Calculated properties

We ran DFT (PBE) on KAgBr₂ (potassium silver bromide) (space group No. 164) (+1.5% biaxial strain in the (0001) plane, other dimensions held) and found that its theoretical band gap is 2.23 eV.
We ran DFT (PBEsol) on IrNiGeSi (space group No. 31) (+1.5% shear strain between [010] and [001]) and found that its theoretical band gap is 0.00 eV.
We ran DFT (PBE) on a sheet of WReO₆ (tungsten rhenium oxide) and found that its theoretical band gap is 0.00 eV.
We ran HSE06@PBE on ordered SnS₁.₅Se₀.₅ (space group No. 156) (at 1 GPa) and found that its theoretical band gap is 1.22 eV.
We ran r2SCAN meta-GGA on ordered Cd₀.₅Zn₀.₅O (space group No. 26) (+1.5% biaxial strain in the (010) plane) and found that its theoretical band gap is 0.42 eV.
When ordered Hf₀.₂₅Ti₀.₂₅Zr₀.₅O₂ (space group No. 111) (-1.5% uniaxial strain along [001]) is calculated with DFT (PBEsol), the theoretical band gap is 3.41 eV.
We ran PBE0 on B1 NaBr and found that its theoretical band gap is 6.03 eV. Experimentally, it has an optical gap of 6.7 eV (lowest absorption peak).
We ran PW91 on Sb₂PCl (space group No. 156) (at 6 GPa) and found that its theoretical band gap is 0.00 eV.